Computed values

Task: estimate the PBEsol+D3 result for Mg2Cd2HgSeTe4 (C2).
Answer: formation energy -0.50 eV/atom

Task: estimate the PBEsol result for Co2HfSi2 (Fmmm) (remark: doubtful: it relaxed to a cell whose proportions differ from the given one's by over 8%).
Answer: D(E) averaged from about 0.4 eV below to about 0.4 eV above EF 0.550 states/eV per atom

Task: estimate the r²SCAN result for the (112̄0) surface plane of rhombohedral Ni4 Pd3 (R3m) (film 6.6 angstroms in thickness).
Answer: surface energy per unit area 1.88 J m-2

Task: estimate the r²SCAN result for Cr3Si-type Nb₃Pt.
Answer: unit-cell parameter a 5.171 Å
As measured, Nb3Pt (Pm-3n) has a = 5.154 Å (W3O type (cP8), polycrystal, X-ray diffraction).

Q: What does HSE06 give for phosphorus incorporated on the sulfur sublattice (P_S) (site 5 of 7) in rhombohedral Cd2 S7 Zn5 (R3m) (1 in every 21 substituted)?
A: The calculated max. energy gap near EF is 2.377 eV and the calculated electronic gap between occupied and empty levels is 0.000 eV.

Task: estimate the r²SCAN result for the (1 1 0) surface plane of cubic Cu1 In1 Mg1 Pt1 (F4̄3m) (film 4.5 angstroms in thickness).
Answer: surface energy per unit area 1.00 J m-2

Task: estimate the PBEsol result for a neutral vacant selenium site (Va_Se) (next to 4 Pb and 2 Sn) in monoclinic Pb2 S2 Se1 Sn1 (Pm) (24-atom host supercell, chemical potentials taken from the elemental phases).
Answer: E_f 1.97 eV

Q: What does MS1 give for niobium incorporated on the silicon sublattice (Nb_Si) (site 2 of 2) in alpha-trisilicon tetranitride (1 in every 24 substituted)?
A: The calculated max. energy gap near EF is 2.526 eV and the calculated electronic gap between occupied and empty levels is 0.663 eV.
As measured, undoped Si3N4 (P31c) has an optical gap of 5.6 eV (powder, diffuse reflectance edge).

Q: What does r²SCAN give for the (001) surface of FeCo4Ni7 (P-1) (18.0 Å film)?
A: The surface energy per unit area is 2.27 J m-2.

Task: estimate the HSE06 result for sulfur incorporated on the fluorine sublattice (S_F) in cubic cesium strontium trifluoride (Pm3̄m) (1 in every 21 substituted).
Answer: avg. dopant–NN distance (2 neighbors) 2.901 Å and relative variation of the volume per atom 3.353 %

Task: estimate the r²SCAN+rVV10 result for monoclinic C3 Mo2 W4 (Cm).
Answer: calculated E_gap 0.00 eV

Q: What does PBEsol give for a neutral vacant strontium site (Va_Sr) (11-fold site) in tetragonal Sb1 Sn4 Sr3 (I4/mcm) (32-atom supercell)?
A: The D(E) averaged from about 0.4 eV below to about 0.4 eV above EF is 0.424 states/eV per atom.

Task: estimate the r²SCAN+rVV10 result for a neutral vacant aluminum site (Va_Al) (next to 4 Al and 8 Mn) in tetragonal Ag1 Al3 Mn2 (P4/mmm) (24-atom supercell).
Answer: D(E) averaged from about 0.4 eV below to about 0.4 eV above EF 0.424 states/eV per atom, DOS spin polarization near EF -21.00 %, net spin magnetic moment per cell 22.92 Bohr magnetons and highest spin moment of any atom 3.081 Bohr magnetons

Q: What does HSE06 give for the (1 1 1) surface plane of cubic Ni1 Rh3 (Pm3̄m) (film 8.6 angstroms in thickness)?
A: The calculated E_gap is 0.00 eV.

Q: What does r²SCAN give for monoclinic Hf2 S5 Se1 V1 (Cm)?
A: The highest spin moment of any atom is 1.183 Bohr magnetons.

Q: What does r²SCAN+rVV10 give for tetragonal Al1 Ni7 (I4/mmm)?
A: The magnetic moment per atom is 0.48 Bohr magnetons per atom.

Q: What does r²SCAN+D3(BJ) give for bismuth incorporated on the tellurium sublattice (Bi_Te) (5-fold site) in beta-tellurium(I) iodide (1 in every 12 substituted)?
A: The ΔE_sub is -0.16 eV.

Task: estimate the vdW-DF2 result for a neutral native zirconium interstitial (Zrᵢ) in monoclinic In1 N1 Zr4 (P2/m) (24-atom host supercell, chemical potentials taken from the elemental phases) (remark: doubtful: it includes the strain energy of another functional's geometry).
Answer: E_f 6.25 eV

Q: What does r²SCAN give for the (1 0 0) surface plane of orthorhombic Co2 In4 Sc5 (Pbam) (film 3.7 angstroms in thickness)?
A: The average nearest-neighbor distance ⟨dNN⟩ is 2.567 Å, the geometric slab thickness excluding atomic radii is 3.378 Å and the closest atom–atom distance is 2.322 Å.

Q: What does HSE06 give for orthorhombic P6 Pd5 Pt1 Sr4 (Immm)?
A: The D(E) averaged from about 0.4 eV below to about 0.4 eV above EF is 0.251 states/eV per atom.

Q: What does r²SCAN give for Ga substituting for Zn (site 2 of 4) in Mg2Zn4S5Se (Cm) (1 in 12)?
A: The unit-cell parameter a is 14.52 Å, the lattice constant b is 3.915 Å, the c-axis lattice parameter is 9.365 Å, the avg. dopant–NN distance (4 neighbors) is 2.511 Å and the relative variation of the volume per atom is 1.225 %.

Q: What does vdW-DF3-opt2 give for molybdenum incorporated on the tungsten sublattice (Mo_W) in cubic Ir3 W1 (Pm3̄m) (1 in every 8 substituted)?
A: The D(E) averaged from about 0.4 eV below to about 0.4 eV above EF is 0.798 states/eV per atom.

Q: What does HSE06 give for the (010) surface of Pt6Ge3Si (Amm2) (5.2 Å film)?
A: The D(E) averaged from about 0.2 eV below to about 0.2 eV above EF is 0.281 states/eV per atom.

Q: What does PBEsol give for trigonal Mo1 Ta2 W9 (P3̄m1)?
A: The D(E) averaged from about 0.4 eV below to about 0.4 eV above EF is 0.399 states/eV per atom, the G_Hill is 142.5 GPa, the Young's modulus (Voigt–Reuss–Hill average) is 369.5 GPa, the c11 is 487.4 GPa, the c12 is 202.5 GPa and the c13 is 217.9 GPa.